barium copper sulfide (BaCu2S2) (I4/mmm, No. 139), +1.5% uniaxial strain along [110]
functional: PBEsol
lowest zone-center optical phonon frequency (negative if imaginary): 68.79 cm^-1

cotunnite HfO2 (Pnma), -1% uniaxial strain along [010]
functional: PET-MAD-S 1.6 (machine-learned potential)
atomic volume: 9.9 Å^3/atom
lab value: unstrained HfO2 (P21/c): volume = 11.53 Å³/atom (diffraction)